| crystal | symmetry | case | method | remark | result | observed |
|---|---|---|---|---|---|---|
| CNNb₂Ti₂ | Pm | - | PET-OMat-S (machine-learned potential) | - | softest optical mode frequency at q = 0 (negative if unstable) 118.7 1/cm | - |
| HgS₂Zn | P3m1 | - | r2SCAN+SOC | - | harmonic average of the effective mass of holes over crystal directions 0.491 mₑ | - |
| Mg₄O₈SiSn | F4̄3m | - | GGA-PBEsol | - | low-frequency dielectric constant 10 | - |
| Cd₂Mg₂S₃Se | Amm2 | - | r²SCAN | - | softest optical mode frequency at q = 0 (negative if unstable) 40.96 1/cm; mean κ_lat (T = 300 K) 8.471 W/(m·K); Tr(κL)/3 at 300 K with zero isotopic mass variance 8.768 W/(m·K) | - |
| CaIrTa | P4/nmm | cell parameters taken from CaHfIr | HSE03+SOC | - | average DOS within approximately ±0.2 eV of the Fermi level 0.626 states/eV per atom | - |
| MoW₅ | C2/m | - | PBEsol+DMFT | - | largest long-lived d-shell local moment in the paramagnetic state 0.041 Bohr magnetons; largest unscreened (instantaneous) d-shell local moment 1.712 Bohr magnetons; quasiparticle mass enhancement 1/Z 1.016 | - |
| CuGa₂Ti₂Zr | I4/mmm | - | r²SCAN | - | average DOS within approximately ±0.4 eV of the Fermi level 0.754 states/eV per atom | - |
| cubic iron(II,III) oxide | - | +3% [001] uniaxial strain | r2SCAN+rVV10 | - | volume per atom 11 Å^3/atom | unstrained Fe3O4 (Fd-3m): volume = 10.54 Å³/atom (12 K, diffraction) |
| LiFe2SiP | I4mm | - | SevenNet-l3i5 (machine-learned potential) | without LO-TO splitting | highest phonon wavenumber at q = 0 (without LO–TO splitting) 433 1/cm | - |
| CdMg₃O₄ | Cmmm | pressure: 5 GPa | r²SCAN | - | cell parameter a 6.129 Å; lattice parameter b 8.633 Å; length of lattice vector c 3.038 Å; mass per unit volume 5.151 g/cm³; average nearest-neighbor distance ⟨dNN⟩ 2.109 Å; shortest Cd nearest-neighbour distance 2.250 Å | - |
| CdMgS₂ | P4/mmm | - | r²SCAN | - | formation enthalpy -1.2 eV/atom | - |
| Cd₂HgSSe₂ | P3m1 | - | PET-MAD-S 1.6 (machine-learned potential) | - | bulk modulus 51 GPa | - |
| BaNaO₆Ta₂ | P4/mmm | - | GGA-PBEsol | without LO-TO splitting | highest phonon wavenumber at q = 0 (without LO–TO splitting) 776 1/cm | - |
| CaZnOS | P3m1 | - | HSE | - | maximum zone-centre phonon frequency ω_max of the modelled cell 536.6 1/cm | - |
| Br₆CsIn₂La | R3 | - | HISS | without LO-TO splitting | highest phonon wavenumber at q = 0 (without LO–TO splitting) 153 1/cm | - |
| AgAl₆Ca | P4/mmm | - | GGA-PBEsol | - | bulk modulus 71 GPa | - |